Q: What does r2SCAN+D3(BJ) give for PtS₂ (platinum disulfide) (No. 186) (-0.8% (0001) biaxial strain)?
A: The lattice constant a is 3.509 Å, the lattice constant c is 10.71 Å, the density is 7.540 g/cm³, the mean distance to the nearest neighbour is 2.379 Å, the shortest distance from S to its first shell of neighbours is 2.378 Å and the longest distance from S to its first shell of neighbours is 2.381 Å.
In experiments on unstrained PtS2 (hexagonal, P-3m1), the density is 7.85 g/cm³ (298 K).

Task: estimate the DFT (PBEsol) result for GeSSeSn (No. 59) (at p = 1 GPa).
Answer: lattice constant a 3.964 Å, lattice constant b 5.623 Å, lattice constant c 7.979 Å, density 5.646 g/cm³, mean distance to the nearest neighbour 2.737 Å and shortest distance from Se to its first shell of neighbours 2.799 Å

Q: What does DFT (r2SCAN) give for alpha-ZrSi (Pnma)?
A: The lattice constant a is 7.006 Å, the lattice constant b is 3.794 Å, the lattice constant c is 5.316 Å, the density is 5.608 g/cm³, the mean distance to the nearest neighbour is 2.601 Å and the mean distance from Si to its 9 nearest neighbours is 2.717 Å.
In the lab, it shows a = 6.968, b = 3.778, c = 5.291 Å (diffraction, on the paper's own axes) and a density of 5.66 g/cm³ (FeB type).

Task: estimate the DFT (r2SCAN) result for Ge₂NbSi₂W (No. 99).
Answer: lattice constant a 3.292 Å, lattice constant c 8.197 Å, density 8.938 g/cm³ and mean distance to the nearest neighbour 2.643 Å

Q: What does DFT (r2SCAN) give for CuSi (No. 71) (at p = 5 GPa)?
A: The lattice constant a is 2.487 Å, the lattice constant b is 3.579 Å, the lattice constant c is 11.96 Å, the density is 5.715 g/cm³, the mean distance to the nearest neighbour is 2.384 Å and the shortest distance from Cu to its first shell of neighbours is 2.401 Å.

Q: What does hybrid DFT (HSE06) give for Cd₂MgO₇Zn₄ (No. 8) (-0.5% (001) biaxial strain)?
A: The lattice constant a is 10.28 Å, the lattice constant b is 3.072 Å, the lattice constant c is 9.480 Å, the density is 6.948 g/cm³, the mean distance to the nearest neighbour is 2.118 Å and the shortest distance from O to its first shell of neighbours is 2.059 Å.

Task: estimate the DFT (r2SCAN) result for Sc2Se3 (Immm).
Answer: lattice constant a 3.830 Å, lattice constant b 5.396 Å, lattice constant c 11.90 Å, density 4.414 g/cm³, mean distance to the nearest neighbour 2.691 Å and shortest distance from Sc to its first shell of neighbours 2.687 Å
As measured, Sc2Se3 (Sc2S3 type, orthorhombic, Fddd) has a density of 4.55 g/cm³ (298 K).

Task: estimate the DFT (PBEsol) result for Fe₂MgO₃ (No. 71).
Answer: lattice constant a 2.958 Å, lattice constant b 4.168 Å, lattice constant c 9.200 Å, density 5.388 g/cm³, mean distance to the nearest neighbour 2.078 Å and mean distance from Mg to its 6 nearest neighbours 2.073 Å

Q: What does r2SCAN+D3(BJ) give for GaI₂InSe₂ (No. 8) (-1.5% (010) biaxial strain)?
A: The lattice constant a is 15.11 Å, the lattice constant b is 4.049 Å, the lattice constant c is 7.208 Å, the density is 5.051 g/cm³, the mean distance to the nearest neighbour is 2.541 Å and the shortest distance from In to its first shell of neighbours is 2.615 Å.

Task: estimate the DFT (r2SCAN) result for CaCo₂SbSi (No. 107) (+2.4% (001) biaxial strain).
Answer: lattice constant a 4.070 Å, lattice constant c 10.51 Å, density 5.872 g/cm³, mean distance to the nearest neighbour 2.478 Å, shortest distance from Sb to its first shell of neighbours 2.494 Å and longest distance from Sb to its first shell of neighbours 2.494 Å

Q: What does DFT (PBEsol) give for AsFe₅Si (No. 123) (-2% (001) biaxial strain)?
A: The lattice constant a is 3.630 Å, the lattice constant c is 6.302 Å, the density is 7.644 g/cm³, the mean distance to the nearest neighbour is 2.389 Å, the shortest distance from Si to its first shell of neighbours is 2.438 Å and the longest distance from Si to its first shell of neighbours is 2.567 Å.

Q: What does r2SCAN+rVV10 give for Ge₂SbScSe₅ (No. 156)?
A: The lattice constant a is 3.865 Å, the lattice constant c is 17.36 Å, the density is 5.226 g/cm³ and the mean distance to the nearest neighbour is 2.656 Å.

Task: estimate the DFT (r2SCAN) result for CoO₆PbRu (No. 149) (at p = 2 GPa).
Answer: lattice constant a 5.021 Å, lattice constant c 4.774 Å, density 7.378 g/cm³, mean distance to the nearest neighbour 1.916 Å, shortest distance from Co to its first shell of neighbours 1.857 Å and longest distance from Co to its first shell of neighbours 1.857 Å

Q: What does r2SCAN+rVV10 give for PdGeS4 (P2/m) (at 4 GPa)?
A: The lattice constant a is 5.906 Å, the lattice constant b is 3.408 Å, the lattice constant c is 5.704 Å, the density is 4.725 g/cm³, the mean distance to the nearest neighbour is 2.361 Å and the shortest distance from Pd to its first shell of neighbours is 2.365 Å.

Task: estimate the DFT (r2SCAN) result for MoN₄Ta₂W (No. 25).
Answer: lattice constant a 2.869 Å, lattice constant b 2.899 Å, lattice constant c 10.05 Å, density 13.86 g/cm³ and mean distance to the nearest neighbour 2.197 Å

Q: What does DFT (r2SCAN) give for ZrNb3C3 (R3m) (at 4.5 GPa)?
A: The lattice constant a is 3.156 Å, the lattice constant c is 31.06 Å, the density is 7.548 g/cm³, the mean distance to the nearest neighbour is 2.210 Å, the shortest distance from Zr to its first shell of neighbours is 2.266 Å and the longest distance from Zr to its first shell of neighbours is 2.266 Å.

Q: What does DFT (r2SCAN) give for InSe₂V (No. 187)?
A: The lattice constant a is 3.334 Å, the lattice constant c is 8.991 Å, the density is 6.210 g/cm³, the mean distance to the nearest neighbour is 2.589 Å and the mean distance from V to its 6 nearest neighbours is 2.469 Å.

Q: What does DFT (r2SCAN) give for Sc₂Te₃ (scandium(III) telluride) (No. 15)?
A: The lattice constant a is 7.253 Å, the lattice constant b is 12.43 Å, the lattice constant c is 7.135 Å, the density is 5.180 g/cm³, the mean distance to the nearest neighbour is 2.899 Å and the β of the conventional cell is 109.6 °.
Experiment gives Sc2Te3 (hexagonal) a density of 5.29 g/cm³ (298 K).

Q: What does DFT (r2SCAN) give for Au₃Cu₅ (No. 65) (at p = 3 GPa)?
A: The lattice constant a is 7.426 Å, the lattice constant b is 7.677 Å, the lattice constant c is 3.812 Å, the density is 13.89 g/cm³, the mean distance to the nearest neighbour is 2.623 Å and the shortest distance from Au to its first shell of neighbours is 2.593 Å.

Task: estimate the DFT (r2SCAN) result for AlRu₂Ti (No. 12).
Answer: lattice constant a 6.014 Å, lattice constant b 6.017 Å, lattice constant c 3.052 Å, density 8.331 g/cm³, mean distance to the nearest neighbour 2.617 Å and mean distance from Al to its 8 nearest neighbours 2.617 Å

Task: estimate the DFT (r2SCAN) result for AgGaO₈Se₂ (No. 12) (-1% (001) biaxial strain).
Answer: lattice constant a 8.062 Å, lattice constant b 5.348 Å, lattice constant c 7.327 Å, density 4.880 g/cm³, mean distance to the nearest neighbour 1.731 Å and shortest distance from Se to its first shell of neighbours 1.610 Å

Q: What does DFT (r2SCAN) give for Al₄As₄InP (No. 160)?
A: The lattice constant a is 4.043 Å, the lattice constant c is 49.65 Å, the density is 3.922 g/cm³ and the mean distance to the nearest neighbour is 2.448 Å.

Task: estimate the DFT (r2SCAN) result for CoNi3Ga4Ge4 (I-42m) (-3.6% uniaxial strain along [110]).
Answer: lattice constant a 5.557 Å, lattice constant c 10.98 Å, density 7.891 g/cm³, mean distance to the nearest neighbour 2.428 Å, shortest distance from Ni to its first shell of neighbours 2.416 Å and longest distance from Ni to its first shell of neighbours 2.778 Å

Task: estimate the DFT (r2SCAN) result for IrPdSi₂ (No. 26).
Answer: lattice constant a 3.484 Å, lattice constant b 6.100 Å, lattice constant c 5.463 Å, density 10.15 g/cm³ and mean distance to the nearest neighbour 2.410 Å

Task: estimate the DFT (r2SCAN) result for YCo2Ge2 (I4/mmm) (+1.5% biaxial strain in the (001) plane).
Answer: lattice constant a 3.982 Å, lattice constant c 9.946 Å, density 7.414 g/cm³, mean distance to the nearest neighbour 2.478 Å, shortest distance from Ge to its first shell of neighbours 2.324 Å and longest distance from Ge to its first shell of neighbours 2.576 Å
As measured, unstrained YCo2Ge2 (ThCr2Si2-type tetragonal, I4/mmm) has a = 3.97, c = 10.06 Å (300 K, powder x-ray diffraction).

Q: What does DFT (r2SCAN) give for β-gallium oxide (No. 12) (-1.6% uniaxial strain parallel to [100])?
A: The lattice constant a is 12.09 Å, the lattice constant b is 3.062 Å, the lattice constant c is 5.858 Å, the density is 5.915 g/cm³, the mean distance to the nearest neighbour is 1.864 Å and the shortest distance from Ga to its first shell of neighbours is 1.840 Å.
In experiments on Ga2O3 (C2/m), a = 4.982, c = 13.433 Å (298 K, on the paper's own axes). In experiments on unstrained Ga2O3 (β, C2/m), the density is 5.95 g/cm³.

Task: estimate the r2SCAN+D3(BJ) result for HfS₃TeZr (No. 156).
Answer: lattice constant a 3.726 Å, lattice constant c 12.23 Å, density 5.576 g/cm³, mean distance to the nearest neighbour 2.608 Å, shortest distance from S to its first shell of neighbours 2.521 Å and longest distance from S to its first shell of neighbours 2.579 Å

Q: What does DFT (r2SCAN) give for InPd (No. 221)?
A: The lattice constant a is 3.272 Å, the density is 10.49 g/cm³, the mean distance to the nearest neighbour is 2.834 Å and the mean distance from Pd to its 8 nearest neighbours is 2.834 Å.
In experiments on it, a = 3.246 Å (CsCl type).

Task: estimate the DFT (r2SCAN) result for cubic tetranickel nitride.
Answer: lattice constant a 3.691 Å, density 8.216 g/cm³, mean distance to the nearest neighbour 1.998 Å, shortest distance from Ni to its first shell of neighbours 1.845 Å and longest distance from Ni to its first shell of neighbours 2.610 Å
As measured, it has a = 3.72 Å (cubic, Fe4N type).

Q: What does DFT (r2SCAN) give for GeSi₃ (No. 59) (+1.5% (001) biaxial strain)?
A: The lattice constant a is 3.942 Å, the lattice constant b is 7.887 Å, the lattice constant c is 5.424 Å, the density is 3.089 g/cm³, the mean distance to the nearest neighbour is 2.376 Å and the shortest distance from Ge to its first shell of neighbours is 2.409 Å.

Task: estimate the rVV10 result for Mo₂PtS₈W (No. 187).
Answer: lattice constant a 3.259 Å, lattice constant c 24.70 Å, density 6.048 g/cm³ and mean distance to the nearest neighbour 2.449 Å

Task: estimate the DFT (r2SCAN) result for GaAl5P6 (P-4m2).
Answer: lattice constant a 3.869 Å, lattice constant c 16.39 Å, density 2.643 g/cm³, mean distance to the nearest neighbour 2.368 Å, shortest distance from Al to its first shell of neighbours 2.365 Å and longest distance from Al to its first shell of neighbours 2.369 Å